Calculated properties

Crystal	Symmetry	Case	Method	Remark	Result	experiment
Mo<sub>4</sub>Si<sub>7</sub>	P-4c2	(102) surface plane	r2SCAN	-	surface energy γ 1.92 J/m²	-
NaCuZnSiS<sub>4</sub>	I-4	Ni-for-Cu substitution (Ni<sub>Cu</sub>)	r2SCAN, against HSE06's band edges	-	depth of the donor charge transition level from the CBM 2.26 eV; acceptor transition level relative to the valence band maximum 2.67 eV; deepest defect transition level, from the nearer of the VBM and CBM 0.85 eV; acceptor-related emission peak energy 2.00 eV; classical capture barrier height in the configuration coordinate diagram 3.83 eV	-
KLaTh2Te4	R-3m	-	r2SCAN	-	enthalpy of formation -1.46 eV atom⁻¹	-
Pb2PtSn3O12	Cmmm	-	r2SCAN+rVV10	-	enthalpy of formation -1.41 eV atom⁻¹	-
Zr4ON3	Pm-3m	-	r2SCAN	-	theoretical density 7.30 g cm⁻³; E<sub>hull</sub> (compound itself excluded from the hull) 114 meV/atom; cohesive energy of the solid 7.07 eV atom⁻¹; DOS at the Fermi level 0.36 per eV per atom	-
CaPdAs	Pnma	(101) surface	r2SCAN	-	molecular H<sub>2</sub> adsorption energy (DFT, r2SCAN) -0.11 eV	-
monoclinic manganese metavanadate	-	-	r2SCAN+U	-	volume 11.3 Å³ per atom	volume = 11.39 Å³/atom (diffraction)
SnSe<sub>2</sub> (tin diselenide)	Pnma	-	r2SCAN+rVV10	-	computed band-gap energy 0.76 eV	SnSe2 (1T layered hexagonal (trigonal), P-3m1): band gap = 1.21 eV (77.6 K, scanning tunneling spectroscopy)
inverse spinel copper ferrite	Imma	face: (0 0 1)	r2SCAN	-	oxygen evolution overpotential η 0.83 V; free energy change from *OH to *O 1.31 eV; ΔG(*OH) 0.97 eV	-
K<sub>6</sub>Bi<sub>2</sub>O	C2/m	(100) surface plane	RPBE	relaxed again to a c axis 7% longer than its try's	RPBE adsorption energy of H 0.52 eV	-
KNaSb<sub>2</sub>S<sub>4</sub>	C2	-	r2SCAN+rVV10	-	volume 26.3 Å³ per atom	-
Mg4N2Se	Fd-3m	-	r2SCAN+rVV10	-	magnetization M 0.00 μB per atom	-
Rb<sub>3</sub>Ca<sub>2</sub>F<sub>7</sub>	I4/mmm	-	r2SCAN+rVV10	-	B<sub>0</sub> 48 GPa	-
Y5RhSn4	Cmcm	-	r2SCAN	-	shear modulus 36 GPa; modulus of elasticity in tension 91 GPa	-
NaLiTe	Pnma	(100) surface plane, against: InP	band alignment (HSE06, as a correction to r2SCAN+rVV10)	about 0.9 eV less on a face of like energy	HSE06 CBO vs. InP at the lowest-energy facet 3.53 eV	-
Ti<sub>9</sub>Sn<sub>4</sub>C<sub>6</sub>	P-3m1	-	r2SCAN	-	theoretical density 6.14 g cm⁻³; E<sub>hull</sub> (compound itself excluded from the hull) 23 meV/atom; cohesive energy of the solid 6.13 eV atom⁻¹; DOS at the Fermi level 0.30 per eV per atom	-
CsBa4Si5	Pmmn	-	r2SCAN+rVV10	the magnetic order is undecided	highest magnetic moment on any atom 0.05 μB; saturation magnetic polarisation J<sub>s</sub> 0.01 T; spin polarization ratio at the Fermi energy (absolute value) 5 %	-
GdAg8Hg15ZnB7Se32	P2	-	r2SCAN+rVV10	-	theoretical density 7.28 g cm⁻³; E<sub>hull</sub> (compound itself excluded from the hull) 67 meV/atom; cohesive energy of the solid 2.95 eV atom⁻¹	-
Hf<sub>4</sub>Ti<sub>2</sub>C<sub>2</sub>N<sub>3</sub>	C2/m	dilute limit of Cu doping	PBEsol	-	Cu solution enthalpy 2.11 eV; Cu dissolution enthalpy under solute-saturated conditions 2.30 eV; Cu impurity relaxation volume Ω<sub>rel</sub> 8.5 Å3; excess of the dissolution enthalpy at saturation over its element-referenced value 0.18 eV	-
Ti<sub>3</sub>AlSi<sub>5</sub>	Cmcm	-	r2SCAN	-	enthalpy of formation -0.55 eV atom⁻¹	-
Co2NbGa	Fm-3m	(331) surface	r2SCAN	-	surface energy γ 2.64 J/m²	-
Sr<sub>3</sub>Ir	Cmcm	-	rev-vdW-DF2	-	volume 35.1 Å³ per atom	-
YRu2Si2	I4/mmm	(001) surface	r2SCAN	-	E<sub>vac</sub> − E<sub>F</sub> 2.39 eV	-
CaPbV<sub>2</sub>O<sub>8</sub>	I-4m2	-	r2SCAN	-	theoretical density 5.06 g cm⁻³; E<sub>hull</sub> (compound itself excluded from the hull) 110 meV/atom; cohesive energy of the solid 5.36 eV atom⁻¹	-